DFT results

Crystal	Space group	System	Method	Remark	Result	observed
Mn4Co3Fe	P4/mmm	-	GGA-PBEsol	-	softest optical mode frequency at q = 0 (negative if unstable) 122.9 cm^-1	-
MoSi2-type Ti2Pd	I4/mmm	+0.5% uniaxial strain along [001]	r²SCAN	-	calculated energy band gap 0.00 eV	-
MgPd4Pt4	I4/mmm	-	PET-OMat-S (machine-learned potential)	-	C44 67.63 GPa; Poisson's ratio (Voigt–Reuss–Hill average) 0.357; speed of sound (longitudinal, polycrystalline) 4.176 km/s; vt (polycrystal) 1.969 km/s; elastic-constant Debye temperature TD 264.8 K	-
C4H5BrN2O	P-1	-	r2SCAN+D4	-	hole eff. mass (directional harmonic avg.) 3.278 m0	-
Fe4Co4SiGe3	P-1	-	HSE	-	calculated energy band gap 0.00 eV	-
LaLu2TaO7	Cmcm	-	mBEEF	doubtful: it includes the strain energy of another functional's geometry	formation energy from the elements -3.67 eV/atom	-
ordered MnAl0.5Ga0.5	P4/mmm	-	GGA-PBEsol	-	speed of sound (longitudinal, polycrystalline) 6.217 km/s; vt (polycrystal) 3.519 km/s; elastic-constant Debye temperature TD 498.9 K	-
L12 FePd3	-	-2.4% strain along the [110] axis, no transverse cell relaxation	PBEsol+SOC	-	magnetic moment 1.07 Bohr magnetons per atom	unstrained FePd3 (Cu3Au type (L1_2), Pm-3m): saturation moment per atom 0.975 μB
UPtIn	P-62m	+4.5% biaxial strain in the (10-10) plane	HSE	-	calculated energy band gap 0.00 eV	-
Al6NP4As	P3m1	P = 4 GPa	CHGNet 0.3.0 (machine-learned potential)	-	atomic volume 18.4 Å³ per atom	-
HBr phase III	-	-2.4% equibiaxial strain in (001)	GW (G0W0 from PBE)	-	calculated energy band gap 7.06 eV	-
β-GeS2	P2_1/c	-	r2SCAN+rVV10	-	atomic volume 25.8 Å³ per atom	volume 25.78 Å³/atom (diffraction)
NbP2	C2/m	+1% equibiaxial strain in (001)	PET-MAD-S 1.6+D3(BJ) (machine-learned potential)	-	ΔE vs. the undeformed cell 2.486 meV/atom; half-trace of the in-plane stress tensor (compression negative) 2.512 GPa	-
Cs2N2F	C2/m	-	PET-MAD-S 1.6 (machine-learned potential)	-	GH 7.47 GPa; Hill-averaged Young's modulus 19.71 GPa; Poisson's ratio (Voigt–Reuss–Hill average) 0.320; speed of sound (longitudinal, polycrystalline) 2.636 km/s; vt (polycrystal) 1.358 km/s; elastic-constant Debye temperature TD 153.5 K	-
HfRh	P4/mmm	with the lattice vectors of TaRh	TM	-	calculated energy band gap 0.00 eV	unstrained HfRh (phase not stated): band gap 0 eV (a metal, no gap)
HSbS2	C2/m	-	ωB97X	-	E_onset (α = 10 μm⁻¹) 6.788 eV; reflectance R at λ = 589 nm 14.44 %; optical constant n at 589 nm 2.225; extinction coefficient at 589 nm 0.000; optical constant n at 193 nm 2.899; extinction coefficient at 193 nm 0.000	-